HgS5Zn4 (#119)
functional: MACE-MPA-0 (machine-learned potential)
elastic constant C44: 39.37 GPa
Poisson's ratio (Hill average): 0.320
longitudinal speed of sound in a polycrystal: 4.595 km/s
transverse speed of sound in a polycrystal: 2.366 km/s
elastic Debye temperature: 283.9 K

N3Sc2Y (#164)
functional: PBEsol
remark: doubtful
elastic constant C44: 146.7 GPa
Poisson's ratio (Hill average): 0.195
longitudinal speed of sound in a polycrystal: 8.800 km/s
transverse speed of sound in a polycrystal: 5.415 km/s
elastic Debye temperature: 772.0 K

O9SnSr3Zr2 (#123)
functional: rigid-ion Morse (force field)
elastic constant C44: 76.47 GPa
Poisson's ratio (Hill average): 0.260
longitudinal speed of sound in a polycrystal: 7.399 km/s
transverse speed of sound in a polycrystal: 4.213 km/s
elastic Debye temperature: 577.0 K

AuGaZn (#216)
functional: PBEsol
elastic constant C44: 15.79 GPa
Poisson's ratio (Hill average): 0.448
longitudinal speed of sound in a polycrystal: 3.311 km/s
transverse speed of sound in a polycrystal: 1.018 km/s
elastic Debye temperature: 131.3 K

GeSSe (P3m1)
functional: PET-MAD-S 1.6+D3(BJ) (machine-learned potential)
elastic constant C44: 9.22 GPa

BiAsSeTe2 (R3m)
functional: PBE+D3(BJ)
elastic constant C44: 34.54 GPa

Al5C6Ga5N2 (#156)
functional: PET-OMat-S (machine-learned potential)
elastic constant C44: 90.13 GPa

RuNiSi4 (R-3m)
functional: MACE-MPA-0 (machine-learned potential)
elastic constant C44: 21.36 GPa

Al2BiP (#160), fixed Al2PSb cell
functional: PET-OMat-S (machine-learned potential)
elastic constant C44: 23.18 GPa

C2GeSi3 (#119)
functional: PET-OMAD-S (machine-learned potential)
elastic constant C44: 104.5 GPa
Poisson's ratio (Hill average): 0.281
Vickers hardness (empirical estimate): 11.68 GPa
longitudinal speed of sound in a polycrystal: 8.176 km/s
transverse speed of sound in a polycrystal: 4.514 km/s
elastic Debye temperature: 633.7 K

geikielite (magnesium titanate) (#148), fixed MgGeO3 cell
functional: PET-MAD-S 1.6 (machine-learned potential)
elastic constant C44: 100.5 GPa
Poisson's ratio (Hill average): 0.298
longitudinal speed of sound in a polycrystal: 9.259 km/s
transverse speed of sound in a polycrystal: 4.966 km/s
elastic Debye temperature: 773.9 K
experiment: unstrained MgTiO3 (R-3): Debye temperature 687 K (from elastic constants, from the density and sound velocities measured by Liebermann); unstrained MgTiO3 (ilmenite structure, R-3): longitudinal speed of sound 8.38 km/s (polycrystal), transverse speed of sound 4.49 km/s (polycrystal)

Al2Pb (#139)
functional: PET-OMAD-S (machine-learned potential)
remark: doubtful: it relaxed to a cell whose proportions differ from the given one's by over 8%
elastic constant C44: 11.86 GPa
Poisson's ratio (Hill average): 0.409
longitudinal speed of sound in a polycrystal: 3.216 km/s
transverse speed of sound in a polycrystal: 1.261 km/s
elastic Debye temperature: 152.5 K

GaN3Y2 (#139)
functional: PET-OMat-S (machine-learned potential)
elastic constant C44: 101.6 GPa

Hg3Se4Zn (#156)
functional: PET-OMAD-S (machine-learned potential)
elastic constant C44: 13.88 GPa
Poisson's ratio (Hill average): 0.364
longitudinal speed of sound in a polycrystal: 3.110 km/s
transverse speed of sound in a polycrystal: 1.437 km/s
elastic Debye temperature: 160.3 K

CsCl-type InPd
functional: PBE
elastic constant C44: 44.54 GPa
Poisson's ratio (Hill average): 0.387
longitudinal speed of sound in a polycrystal: 3.844 km/s
transverse speed of sound in a polycrystal: 1.654 km/s
elastic Debye temperature: 212.3 K

Ag3NbS4 (#215)
functional: PBE
elastic constant C44: 7.68 GPa
Poisson's ratio (Hill average): 0.277
longitudinal speed of sound in a polycrystal: 3.089 km/s
transverse speed of sound in a polycrystal: 1.716 km/s
elastic Debye temperature: 186.0 K